Simulation summary

Within B3LYP, Ga2Al2P3Sb (R3m) is found to have a calculated minimum vertical band gap of 1.214 eV. Within DFT-PBEsol, CeIrAl4Ga2 (P4/mmm) (at 6 GPa) is found to have a volume per atom of 17.1 Å3/atom. Within DFT-PBEsol, beta-Mg2Si (+2.4% strain along the [111] axis, no transverse cell relaxation) (remark: without LO-TO splitting) is found to have an ω_max(Γ) of 279 cm-1. When unstrained Mg2Si (Fm-3m) is measured, the highest zone-centre phonon is 266.9 cm⁻¹ (300 K, infrared-active TO mode). Within AM05, FeNiB2 (Amm2) is found to have a DOS within ~0.2 eV of E_F of 0.471 states/eV per atom, an average band velocity magnitude at E_F of 2.940 10⁵ m/s, a spin polarization near E_F of 3.93 % and a maximum site-projected spin moment of 0.893 Bohr magnetons.